Task: estimate the rVV10 result for ReLi2Br6 in P-31m (remark: not the ground state; without LO-TO splitting).
Answer: highest phonon wavenumber at q = 0 (without LO–TO splitting) 262 1/cm

Task: estimate the MACE-MPA-0 (machine-learned potential) result for Ag2LuO4 in I4_1/a.
Answer: C44 47.45 GPa, ν_H 0.335, longitudinal sound velocity v_l (polycrystalline) 5.101 km/s, polycrystalline transverse sound velocity 2.540 km/s and θ_D^el 367.5 K

Q: What does LDA give for ordered Mo0.25W0.75 in Cmcm?
A: The theoretical E_g is 0.00 eV.

Task: estimate the rev-vdW-DF2 result for CrPSe4 in C2/m.
Answer: V/N 21.1 Å^3/atom

Q: What does PET-OMat-S (machine-learned potential) give for LaPdCuCd in R3m?
A: The G_H is 22.65 GPa, the VRH Young's modulus is 60.97 GPa, the C11 is 106.3 GPa, the C12 is 64.60 GPa, the C13 is 46.01 GPa and the C33 is 80.32 GPa.

Q: What does MS-B86bl give for Al3Ni2 in P6_3/mmc (P = 6 GPa)?
A: The electronic DOS in a window of about ±0.2 eV centered on the Fermi energy is 0.436 states/eV per atom.

Task: estimate the HSE06 result for GaZnAg2Pd4 in P4/mmm.
Answer: bulk modulus B_0 132 GPa

Task: estimate the r²SCAN result for HfSi6C3Ge4 in R3m.
Answer: electronic DOS in a window of about ±0.4 eV centered on the Fermi energy 0.170 states/eV per atom

Task: estimate the N12 result for ordered Hg0.5Cd0.5S0.5Se0.5 in Cm (remark: doubtful: the gap is so narrow that the bands may be crossed or inverted).
Answer: theoretical minimum direct band gap 0.113 eV

Task: estimate the MACE-MPA-0 (machine-learned potential) result for MoTa4Hf in Amm2.
Answer: G_H 34.51 GPa, VRH Young's modulus 97.38 GPa, ν_H 0.411, longitudinal sound velocity v_l (polycrystalline) 3.886 km/s, polycrystalline transverse sound velocity 1.513 km/s and θ_D^el 193.7 K

Task: estimate the LDA result for TiFe4In in F-43m (remark: doubtful).
Answer: electronic DOS in a window of about ±0.2 eV centered on the Fermi energy 0.783 states/eV per atom, spin polarization near the Fermi level -8.52 %, G_H 93.14 GPa, VRH Young's modulus 242.7 GPa, C11 313.4 GPa and C12 150.7 GPa

Q: What does GW (G0W0@r2SCAN) give for ordered Na0.5Li0.5ScS2 in P3m1 (P = 16 GPa)?
A: The theoretical minimum direct band gap is 3.689 eV.

Q: What does r²SCAN give for Al4N2PAs in R3m (+3.6% biaxial strain in the (11-20) plane)?
A: The electronic DOS in a window of about ±0.2 eV centered on the Fermi energy is 0.085 states/eV per atom, the energy difference ΔE with respect to the unstrained lattice is 28.70 meV/atom and the average of the two in-plane principal stresses (tension taken as positive) is 7.586 GPa.

Task: estimate the MACE-MPA-0 (machine-learned potential) result for Ba3Sn2O7 in Cmmm (-0.8% biaxial strain in the (100) plane).
Answer: energy difference ΔE with respect to the unstrained lattice 0.787 meV/atom and average of the two in-plane principal stresses (tension taken as positive) -0.982 GPa

Q: What does PET-MAD-S 1.6 (machine-learned potential) give for V4WC4P in R-3m?
A: The G_H is 141.8 GPa, the VRH Young's modulus is 358.8 GPa, the C11 is 437.0 GPa, the C12 is 157.6 GPa, the C13 is 173.4 GPa and the C33 is 410.5 GPa.

Q: What does r²SCAN give for Ga5Ru2Sr in Immm (remark: without LO-TO splitting)?
A: The highest phonon wavenumber at q = 0 (without LO–TO splitting) is 307 1/cm.

As measured, SrLiH3 (Pm-3m) has a density of 2.877 g/cm³ (perovskite, X-ray powder diffraction) and a = 3.833 Å.
Task: estimate the GGA-PBEsol result for inverse perovskite SrLiH3.
Answer: mass density 3.067 g/cm^3, average nearest-neighbor distance 2.032 Å, cell parameter a 3.752 Å and ⟨d_NN⟩ (Sr site, 12-fold coordination) 2.653 Å

Task: estimate the GGA-PBEsol result for Co3RuNbTa in R3m.
Answer: total magnetic moment per atom 0.08 μB/atom

Task: estimate the HSE06+D3(BJ) result for VTa2HfS8 in P2/m.
Answer: electronic DOS in a window of about ±0.4 eV centered on the Fermi energy 0.173 states/eV per atom, spin polarization near the Fermi level -2.90 % and maximum atom-resolved spin moment 1.779 μ_B

Task: estimate the HSE12s result for a 2D form of MgCl2 (isotropic in-plane strain of +1%) (remark: without LO-TO splitting).
Answer: highest phonon wavenumber at q = 0 (without LO–TO splitting) 394 1/cm

Q: What does GGA-PBEsol give for UPt in Cmcm?
A: The electronic DOS in a window of about ±0.2 eV centered on the Fermi energy is 2.192 states/eV per atom, the ⟨v_F⟩ is 1.323 10⁵ m/s and the spin polarization near the Fermi level is 42.40 %.

As measured, C10H12N2 (Cc) at ambient pressure has a volume of 8.86 Å³/atom (100 K, diffraction).
Q: What does SCAN+rVV10 give for C10H12N2 in Cc (at 1.5 GPa)?
A: The V/N is 7.8 Å^3/atom.

Task: estimate the HSE06 result for Zn4Mg2Se5Te in Cm (+2% biaxial strain in (100), no Poisson relaxation).
Answer: average nearest-neighbor distance 2.536 Å, shortest Mg nearest-neighbour distance 2.573 Å and first-shell Mg bond distance (max.) 2.765 Å

Experimentally, GaRhLi2 (F-43m) has a volume of 13.72 Å³/atom (diffraction).
Task: estimate the GGA-PBEsol result for GaRhLi2 in F-43m.
Answer: V/N 13.1 Å^3/atom